{"formula": "Ag₂BiBr₆Na", "sg": "R3", "case": "platinum at the sodium position, 1 of 4 replaced", "xc": "r2SCAN", "lattice parameter a [Å]": 7.201, "relative variation of the volume per atom [%]": -1.987}
{"formula": "Co₄Rh", "sg": "I4/mmm", "xc": "PBEsol", "lattice parameter a [Å]": 2.540, "lattice constant c [Å]": 17.31, "theoretical density [g/cm³]": 10.07, "average distance from each atom to its closest neighbor [Å]": 2.453, "shortest interatomic distance d_min [Å]": 2.431}
{"formula": "Al₃Ga₄Sb₇", "sg": "P1", "case": "silicon at the aluminum position (site 1 of 2), 1 of 6 replaced", "xc": "r2SCAN", "lattice parameter a [Å]": 6.164, "b [Å]": 7.515, "lattice constant c [Å]": 9.764, "mean distance between the dopant and its 4 nearest neighbours [Å]": 2.643, "relative variation of the volume per atom [%]": 0.630}
{"formula": "CHf₄N", "sg": "I4₁md", "case": "oxygen at the nitrogen position, 1 of 6 replaced", "xc": "r2SCAN", "lattice parameter a [Å]": 7.587, "lattice constant c [Å]": 6.592, "mean distance between the dopant and its 6 nearest neighbours [Å]": 2.263, "relative variation of the volume per atom [%]": -0.074}
{"formula": "chalcopyrite CuInSe₂", "sg": "I4̄2d", "case": "arsenic at the selenium position, 1 of 16 replaced", "xc": "r2SCAN", "lattice parameter a [Å]": 5.785, "lattice constant c [Å]": 11.72, "mean distance between the dopant and its 4 nearest neighbours [Å]": 2.461, "relative variation of the volume per atom [%]": -0.214}
{"formula": "Ca2Ir3O8", "sg": "R-3m", "xc": "r2SCAN", "lattice parameter a [Å]": 6.285, "lattice constant c [Å]": 15.01}
{"formula": "HfSi2", "sg": "C2/c", "case": "Ni substituting for Hf, 1 in 10", "xc": "PBEsol", "lattice parameter a [Å]": 3.629, "b [Å]": 14.37, "lattice constant c [Å]": 3.618, "mean distance between the dopant and its 10 nearest neighbours [Å]": 2.711, "relative variation of the volume per atom [%]": -0.888}
{"formula": "Ba₂HgPSb", "sg": "P2₁/m", "xc": "HSE06", "lattice parameter a [Å]": 8.074, "b [Å]": 4.702, "lattice constant c [Å]": 9.919, "theoretical density [g/cm³]": 5.788, "average distance from each atom to its closest neighbor [Å]": 2.806, "lattice angle β of the conventional cell [degrees]": 106.9}
{"formula": "Mg₇O₈Zn", "sg": "R3̄m", "case": "indium at the magnesium position (site 2 of 4), doped with 14.3% indium", "xc": "r2SCAN", "lattice parameter a [Å]": 3.012, "lattice constant c [Å]": 60.52, "mean distance between the dopant and its 6 nearest neighbours [Å]": 2.412, "relative variation of the volume per atom [%]": 6.503}
{"formula": "BaZn₅", "sg": "Cmcm", "case": "cadmium at the zinc position (site 2 of 3), 1 of 20 replaced", "xc": "r2SCAN", "lattice parameter a [Å]": 10.80, "b [Å]": 8.337, "lattice constant c [Å]": 5.348, "mean distance between the dopant and its 8 nearest neighbours [Å]": 2.729, "relative variation of the volume per atom [%]": 2.231}
{"formula": "As₂Co₄Hf", "sg": "P4₂/mnm", "xc": "r2SCAN", "lattice parameter a [Å]": 7.014, "lattice constant c [Å]": 3.768}
{"formula": "BaNiO₂", "sg": "Cmcm", "xc": "HSE06", "lattice parameter a [Å]": 5.752, "b [Å]": 9.141, "lattice constant c [Å]": 4.791, "lab value": "a = 5.735, b = 9.19, c = 4.755 Å (diffraction, on the paper's own axes)"}
{"formula": "Heusler Co₂FeSi", "case": "magnesium at the iron position, 1 of 8 replaced", "xc": "PBEsol", "lattice parameter a [Å]": 5.563, "mean distance between the dopant and its 8 nearest neighbours [Å]": 2.466, "relative variation of the volume per atom [%]": 0.829}
{"formula": "Al₃Ca₂", "sg": "Fdd2", "xc": "r2SCAN", "lattice parameter a [Å]": 10.18, "b [Å]": 15.76, "lattice constant c [Å]": 6.102, "theoretical density [g/cm³]": 2.187, "average distance from each atom to its closest neighbor [Å]": 2.853, "shortest interatomic distance d_min [Å]": 2.660}
{"formula": "Ge₂Hf₃", "sg": "P4/mbm", "case": "rhodium at the germanium position, 1 of 12 replaced", "xc": "r2SCAN", "lattice parameter a [Å]": 7.113, "lattice constant c [Å]": 3.715, "mean distance between the dopant and its 9 nearest neighbours [Å]": 2.770, "relative variation of the volume per atom [%]": 0.257}
{"formula": "BaCaLi₂P₂", "sg": "P3̄m1", "case": "cesium at the barium position, 1 of 4 replaced", "xc": "r2SCAN", "lattice parameter a [Å]": 4.439, "lattice constant c [Å]": 7.950, "mean distance between the dopant and its 14 nearest neighbours [Å]": 3.649, "relative variation of the volume per atom [%]": 2.397}